Computed values

Within hybrid DFT (HSE06), HfSn2GeO8 in Pmmm is found to have a computed direct band gap of 3.104 eV. Within DFT (LDA), zinc aluminum selenide (ZnAl2Se4) in P-42m, No. 111 (+1.5% uniaxial deformation along [110]) is found to have a computed direct band gap of 2.017 eV. Measurements on unstrained ZnAl2Se4 (I-4) find a band gap of 3.52 eV (13 K, optical energy gap). Within HSE06+D3(BJ), As4 Se3 Te3 in Cm, No. 8 ((100) in-plane biaxial strain of -1%) is found to have a computed direct band gap of 0.823 eV. ScCu3Ga2O6 in P-3m1 was studied in hybrid DFT (HSE06), where its computed direct band gap equals 3.632 eV. Within GW (G₀W₀@r2SCAN), Ag1 C1 N1 in P6mm, No. 183 is found to have a computed direct band gap of 3.677 eV. Ge5Si3 in R3m (-1.2% uniaxial strain along [11-20]) was studied in GFN1-xTB (tight binding), where its computed direct band gap equals 0.773 eV. Within M06-SX, Al3 Cu1 P2 Se2 in P-4m2, No. 115 ((001) in-plane biaxial strain of +2%) is found to have a computed direct band gap of 2.088 eV. Within DFT (r2SCAN), MgCN2 in R-3m is found to have a computed direct band gap of 5.197 eV.